compound & symmetry & case & method & remark & result & experiment \\
\hline
tetragonal ordered In0.75Ga0.25As0.5P0.5 & P-4m2 & - & MACE-MPA-0+D3(BJ) (machine-learned potential) & - & elastic constant C44 37.12 GPa; Poisson's ratio (Hill average) 0.326; Vickers hardness (empirical estimate) 3.941 GPa; longitudinal speed of sound in a polycrystal 4.472 km/s; transverse speed of sound in a polycrystal 2.273 km/s; elastic Debye temperature 256.9 K & - \\
delta-MoN & P63mc & - & MACE-MPA-0 (machine-learned potential) & - & volume 10 Å³ per atom & volume 10.01 Å³/atom (diffraction) \\
rhombohedral ordered In0.5GaAl0.5O3 & R3 & - & PBE & - & formation energy -2.0 eV per atom & - \\
tetragonal InAl2Sb3 & I-4m2 & - & PET-OMAD-S (machine-learned potential) & - & bulk modulus 47 GPa & - \\
orthorhombic ReCoP & Pnma & [010], [100] shear strain component = +1.12% & PBE & - & theoretical band gap 0.0 eV & - \\
AlB2-type HfB2 & - & - & optB88-vdW & without LO-TO splitting & highest zone-center phonon frequency 785 cm⁻¹ & - \\
cubic La3GdPt4Bi4 & P-43m & +1.5% axial strain in the [001] direction & r2SCAN & - & net magnetic moment 0.6 μB per atom & - \\
tetragonal ZrAgZnC2 & I-4m2 & - & PET-OMAD-S (machine-learned potential) & - & shear modulus (Hill average) 15.72 GPa; Young's modulus (Hill average) 44.88 GPa; elastic constant C11 142.1 GPa; elastic constant C12 106.1 GPa; elastic constant C13 69.52 GPa; elastic constant C33 153.4 GPa & - \\
normal spinel MgAl2O4 & - & - & PBEsol+D3(BJ) & doubtful: it includes the strain energy of another functional's geometry & formation energy -3.1 eV per atom & formation enthalpy -2310.4 kJ/mol (spinel, 298 K) \\
cubic Ta2MoOs & Fm-3m & +3% isotropic strain within the (001) plane & PBE & without LO-TO splitting & highest zone-center phonon frequency 225 cm⁻¹ & - \\
Ti4CoAl7 & Imm2 & - & SevenNet-l3i5 (machine-learned potential) & - & lowest optical phonon at the zone centre (negative if imaginary) 74.74 cm⁻¹ & - \\
orthorhombic PbSi3C2Ge2 & Cmm2 & -3% uniaxial deformation along [001], cell otherwise fixed & r2SCAN & - & density of states within about 0.2 eV of the Fermi level 0.244 states/eV per atom; energy relative to the unstrained cell 7.922 meV/atom; uniaxial stress, positive in tension -5.205 GPa & - \\
monoclinic WTaCN & Pm & +3% isotropic strain within the (001) plane & r2SCAN & - & longest distance from W to its first shell of neighbours 2.296 Å; strain normal to the (001) plane -1.356 % & - \\
monoclinic ordered Ga0.25Al0.75N & Cm & -0.5% isotropic strain within the (001) plane & PET-MAD-S 1.6 (machine-learned potential) & - & volume 11 Å³ per atom & - \\
monoclinic TaSbO5 & Pm & -1.6% isotropic strain within the (100) plane & PBE & - & mean electron effective mass 0.49 electron masses & - \\
trigonal ordered Si0.5Ge0.25Sn0.25 & P3m1 & 2 GPa & PBE & - & lattice constant a 4.070 Å; lattice constant c 6.727 Å; density 4.260 g/cm³; mean distance to the nearest neighbour 2.429 Å; shortest distance from Si to its first shell of neighbours 2.355 Å; longest distance from Si to its first shell of neighbours 2.542 Å & - \\
orthorhombic Ru2CuNi & Pmmm & (001)-plane biaxial strain: +3%, cell clamped out of plane & PBEsol & - & density of states within about 0.2 eV of the Fermi level 1.254 states/eV per atom; mean Fermi velocity 3.150 10⁵ m/s; energy relative to the unstrained cell 33.08 meV/atom; mean in-plane stress, positive in tension 13.73 GPa & - \\
monoclinic Sn5SbAs6 & Cm & +0.5% isotropic strain within the (100) plane & PBE+D3(BJ) & - & density of states within about 0.4 eV of the Fermi level 0.389 states/eV per atom & - \\
orthorhombic ordered Sn0.5Ge0.5O2 & Cmmm & - & rVV10 & - & volume 11 Å³ per atom & - \\
monoclinic MnNiB2P2 & Pm & - & r2SCAN & - & density of states within about 0.2 eV of the Fermi level 0.226 states/eV per atom; spin polarisation near the Fermi level -19.00 %; largest spin moment on one atom 2.086 μB & - \\
CdZn3S3Se & Cm & +1.6% biaxial strain in the (001) plane & PBE & - & volume 23 Å³ per atom & - \\
rhombohedral ordered PbSe0.5Te0.5 & R-3m & - & r2SCAN & - & volume 32 Å³ per atom & - \\
tetragonal Sr2ZrRuO6 & I4/m & +2.4% axial strain in the [100] direction & rev-vdW-DF2 & - & net magnetic moment 0.2 μB per atom & - \\
hexagonal GaN & P63/mmc & - & LAK & - & theoretical band gap 2.2 eV & GaN (hexagonal, P63mc): band gap 3.4 eV \\
Cu3In4 & I4/mmm & -1.5% biaxial strain in the (100) plane & r2SCAN & - & density of states within about 0.2 eV of the Fermi level 0.336 states/eV per atom; energy relative to the unstrained cell 1.279 meV/atom; mean in-plane stress, positive in tension -0.741 GPa & - \\
trigonal PbGeBr6 & P312 & - & SevenNet-l3i5+D3(BJ) (machine-learned potential) & without LO-TO splitting & highest zone-center phonon frequency 217 cm⁻¹ & - \\
orthorhombic Fe2PtPd3Ni2 & Amm2 & cell parameters taken from Fe2CoPd3Ni2 & PBE & - & density of states within about 0.2 eV of the Fermi level 0.789 states/eV per atom; spin polarisation near the Fermi level -60.42 %; largest spin moment on one atom 3.069 μB & - \\
SrAg2Ga & R-3m & - & r2SCAN & - & formation energy -0.3 eV per atom & - \\
cubic PdRu3 & Pm-3m & - & PBE+D3(BJ) & - & bulk modulus 296 GPa & - \\
tetragonal ordered Sr0.5Ca0.5SnO3 & I-42m & - & optB88-vdW & doubtful: it includes the strain energy of another functional's geometry & formation energy -2.4 eV per atom & - \\
rhombohedral ordered Si0.5Ge0.3Sn0.2 & R3m & - & PET-OMAD-S (machine-learned potential) & - & lowest optical phonon at the zone centre (negative if imaginary) 31.43 cm⁻¹ & - \\
hexagonal ordered Hf0.5Ti0.5N & P-6m2 & - & PET-MAD-S 1.6 (machine-learned potential) & - & lowest optical phonon at the zone centre (negative if imaginary) 197.9 cm⁻¹ & - \\